{"compound": "La₂Pd₂O₅ (lanthanum palladium oxide)", "space_group": "P4₂/m", "method": "DFT (r2SCAN)", "elastic modulus c11 [GPa]": 215, "elastic modulus c12 [GPa]": 99.7, "elastic modulus c13 [GPa]": 98.0, "elastic modulus c33 [GPa]": 285, "elastic modulus c44 [GPa]": 48.7, "elastic modulus c66 [GPa]": 60.7}
{"compound": "Ba-Sr-Ag-Sn compound BaSrAgSn", "space_group": "F4̄3m", "method": "DFT (r2SCAN)", "remark": "elastically unstable", "elastic modulus c11 [GPa]": 29.8, "elastic modulus c12 [GPa]": 32.4, "elastic modulus c44 [GPa]": 21.1}
{"compound": "Sn₄AsTe₇", "space_group": "P3̄m1", "method": "r2SCAN+rVV10", "elastic modulus c11 [GPa]": 70.6, "elastic modulus c12 [GPa]": 24.8, "elastic modulus c13 [GPa]": 23.6, "elastic modulus c33 [GPa]": 40.0, "elastic modulus c44 [GPa]": 7.0, "elastic modulus c14 [GPa]": 4.5}
{"compound": "Ca4RuN4", "space_group": "P-1", "method": "DFT (r2SCAN)", "elastic modulus c45 [GPa]": -8.2, "elastic modulus c46 [GPa]": -0.8, "elastic modulus c56 [GPa]": 5.2}
{"compound": "CuHg2GaSe4", "space_group": "I-4", "method": "r2SCAN+rVV10", "elastic modulus c11 [GPa]": 79.3, "elastic modulus c12 [GPa]": 55.1, "elastic modulus c13 [GPa]": 53.8, "elastic modulus c33 [GPa]": 73.6, "elastic modulus c44 [GPa]": 28.5, "elastic modulus c66 [GPa]": 29.2}
{"compound": "Ba-Ag-Au compound Ba₆AgAu", "space_group": "R3̄", "method": "DFT (r2SCAN)", "elastic modulus c11 [GPa]": 20.1, "elastic modulus c12 [GPa]": 6.8, "elastic modulus c13 [GPa]": 6.8, "elastic modulus c33 [GPa]": 25.2, "elastic modulus c44 [GPa]": 6.2, "elastic modulus c14 [GPa]": -1.3}
{"compound": "C₁₃H₁₀ClNO", "space_group": "P1̄", "method": "r2SCAN+rVV10", "elastic modulus c45 [GPa]": 0.7, "elastic modulus c46 [GPa]": -0.5, "elastic modulus c56 [GPa]": -0.9}
{"compound": "C₅H₉NO₂PbS", "space_group": "P2₁", "method": "r2SCAN+rVV10", "elastic modulus c11 [GPa]": 38.4, "elastic modulus c12 [GPa]": 8.5, "elastic modulus c13 [GPa]": 15.1, "elastic modulus c22 [GPa]": 44.6, "elastic modulus c23 [GPa]": 14.3, "elastic modulus c33 [GPa]": 29.5}
{"compound": "Ba-Au-Zn-In compound BaAu₂Zn₂In", "space_group": "P3̄m1", "method": "DFT (r2SCAN)", "elastic modulus c11 [GPa]": 119, "elastic modulus c12 [GPa]": 61.8, "elastic modulus c13 [GPa]": 38.7, "elastic modulus c33 [GPa]": 87.8, "elastic modulus c44 [GPa]": 18.8, "elastic modulus c14 [GPa]": 2.2}
{"compound": "La-Pd-Ag-Al compound La₂Pd₄AgAl₃", "space_group": "P4̄m2", "method": "DFT (r2SCAN)", "elastic modulus c11 [GPa]": 125, "elastic modulus c12 [GPa]": 75.6, "elastic modulus c13 [GPa]": 97.4, "elastic modulus c33 [GPa]": 125, "elastic modulus c44 [GPa]": 27.3, "elastic modulus c66 [GPa]": 11.7}
{"compound": "Fe5Ni7", "space_group": "C2/m", "method": "DFT (r2SCAN)", "elastic modulus c11 [GPa]": 248, "elastic modulus c12 [GPa]": 191, "elastic modulus c13 [GPa]": 146, "elastic modulus c22 [GPa]": 239, "elastic modulus c23 [GPa]": 184, "elastic modulus c33 [GPa]": 243}
{"compound": "ScTiW2C3", "space_group": "Cm", "method": "DFT (r2SCAN)", "elastic modulus c46 [GPa]": -6.6}
{"compound": "Mo8Cr", "space_group": "I4/mmm", "method": "DFT (r2SCAN)", "elastic modulus c11 [GPa]": 468, "elastic modulus c12 [GPa]": 133, "elastic modulus c13 [GPa]": 134, "elastic modulus c33 [GPa]": 467, "elastic modulus c44 [GPa]": 102, "elastic modulus c66 [GPa]": 99.2}
{"compound": "LaY₂RhAl₃Si₂", "space_group": "Amm2", "method": "DFT (r2SCAN)", "elastic modulus c44 [GPa]": 44.1, "elastic modulus c55 [GPa]": 92.4, "elastic modulus c66 [GPa]": 94.1}
{"compound": "C₁₂H₁₆AuNS", "space_group": "P1̄", "method": "r2SCAN+rVV10", "elastic modulus c11 [GPa]": 13.9, "elastic modulus c12 [GPa]": 6.9, "elastic modulus c13 [GPa]": 10.2, "elastic modulus c22 [GPa]": 19.3, "elastic modulus c23 [GPa]": 3.2, "elastic modulus c33 [GPa]": 32.3}
{"compound": "Mn₃F₈ (manganese fluoride)", "space_group": "Cc", "method": "r2SCAN+U+rVV10", "elastic modulus c46 [GPa]": -1.3}
{"compound": "PS2", "space_group": "P21", "method": "r2SCAN+rVV10", "elastic modulus c11 [GPa]": 29.1, "elastic modulus c12 [GPa]": 0.5, "elastic modulus c13 [GPa]": 14.3, "elastic modulus c22 [GPa]": 35.3, "elastic modulus c23 [GPa]": 5.4, "elastic modulus c33 [GPa]": 28.9}
{"compound": "TbTl3", "space_group": "Pm-3m", "method": "DFT (r2SCAN)", "elastic modulus c11 [GPa]": 74.4, "elastic modulus c12 [GPa]": 46.2, "elastic modulus c44 [GPa]": 22.3}
{"compound": "FeWO₃F₂", "space_group": "Cmcm", "method": "r2SCAN+U", "elastic modulus c11 [GPa]": 276, "elastic modulus c12 [GPa]": 66.7, "elastic modulus c13 [GPa]": 63.8, "elastic modulus c22 [GPa]": 147, "elastic modulus c23 [GPa]": 83.5, "elastic modulus c33 [GPa]": 112}
{"compound": "SrTa₂O₆ (strontium tantalum oxide)", "space_group": "C2/m", "method": "DFT (r2SCAN)", "elastic modulus c46 [GPa]": 15.1}
{"compound": "Sm₃InS₆ (samarium indium sulfide)", "space_group": "Pnnm", "method": "DFT (r2SCAN)", "elastic modulus c11 [GPa]": 127, "elastic modulus c12 [GPa]": 64.6, "elastic modulus c13 [GPa]": 51.4, "elastic modulus c22 [GPa]": 140, "elastic modulus c23 [GPa]": 51.0, "elastic modulus c33 [GPa]": 152}
{"compound": "Li4WO5", "space_group": "P-1", "method": "DFT (r2SCAN)", "elastic modulus c11 [GPa]": 225, "elastic modulus c12 [GPa]": 29.3, "elastic modulus c13 [GPa]": 42.5, "elastic modulus c22 [GPa]": 195, "elastic modulus c23 [GPa]": 42.4, "elastic modulus c33 [GPa]": 212}
{"compound": "La-Au-Ga compound LaAu₂Ga₂", "space_group": "P4/nmm", "method": "DFT (r2SCAN)", "elastic modulus c11 [GPa]": 156, "elastic modulus c12 [GPa]": 55.9, "elastic modulus c13 [GPa]": 89.1, "elastic modulus c33 [GPa]": 136, "elastic modulus c44 [GPa]": 42.3, "elastic modulus c66 [GPa]": 24.2}
{"compound": "Cu(PF₆)F", "space_group": "Imma", "method": "DFT (r2SCAN)", "elastic modulus c11 [GPa]": 95.5, "elastic modulus c12 [GPa]": 17.3, "elastic modulus c13 [GPa]": 9.4, "elastic modulus c22 [GPa]": 66.3, "elastic modulus c23 [GPa]": 17.7, "elastic modulus c33 [GPa]": 12.0}
{"compound": "ceria (CeO2)", "space_group": "Fm-3m", "method": "DFT (r2SCAN)", "elastic modulus c11 [GPa]": 364, "elastic modulus c12 [GPa]": 106, "elastic modulus c44 [GPa]": 55.2, "experiment": "C11 403 GPa (Brillouin scattering), C12 105 GPa (Brillouin scattering), C44 60 GPa (fluorite, single crystal, 298 K)"}
{"compound": "CsUTiTe5", "space_group": "Pmma", "method": "r2SCAN+rVV10", "elastic modulus c44 [GPa]": 12.4, "elastic modulus c55 [GPa]": 23.2, "elastic modulus c66 [GPa]": 9.0}
{"compound": "NdRuSi₂ (neodymium ruthenium silicide)", "space_group": "P2₁/m", "method": "DFT (r2SCAN)", "elastic modulus c44 [GPa]": 72.0, "elastic modulus c55 [GPa]": 65.7, "elastic modulus c66 [GPa]": 81.2, "elastic modulus c15 [GPa]": -13.9, "elastic modulus c25 [GPa]": 22.1, "elastic modulus c35 [GPa]": -19.1}
{"compound": "Nb-Cr-Fe compound Nb₅Cr₄Fe", "space_group": "P4/mmm", "method": "DFT (r2SCAN)", "elastic modulus c11 [GPa]": 327, "elastic modulus c12 [GPa]": 115, "elastic modulus c13 [GPa]": 109, "elastic modulus c33 [GPa]": 317, "elastic modulus c44 [GPa]": 40.0, "elastic modulus c66 [GPa]": 44.7}
{"compound": "Ag₃V₄O₁₂ (silver vanadium oxide)", "space_group": "P1", "method": "DFT (r2SCAN)", "elastic modulus c44 [GPa]": 24.9, "elastic modulus c55 [GPa]": 25.2, "elastic modulus c66 [GPa]": 13.7, "elastic modulus c14 [GPa]": -19.7, "elastic modulus c15 [GPa]": 8.7, "elastic modulus c16 [GPa]": -9.1}
{"compound": "C12H10Cl2N2O4Pd", "space_group": "P-1", "method": "r2SCAN+rVV10", "elastic modulus c45 [GPa]": -13.6, "elastic modulus c46 [GPa]": -10.8, "elastic modulus c56 [GPa]": 1.7}
{"compound": "Na₆CdBr₆Cl₂", "space_group": "Fm3̄m", "method": "r2SCAN+rVV10", "elastic modulus c11 [GPa]": 46.8, "elastic modulus c12 [GPa]": 9.8, "elastic modulus c44 [GPa]": 10.8}
{"compound": "V-W compound V₅W₃", "space_group": "Cmmm", "method": "DFT (r2SCAN)", "elastic modulus c44 [GPa]": 39.6, "elastic modulus c55 [GPa]": 60.2, "elastic modulus c66 [GPa]": 92.1}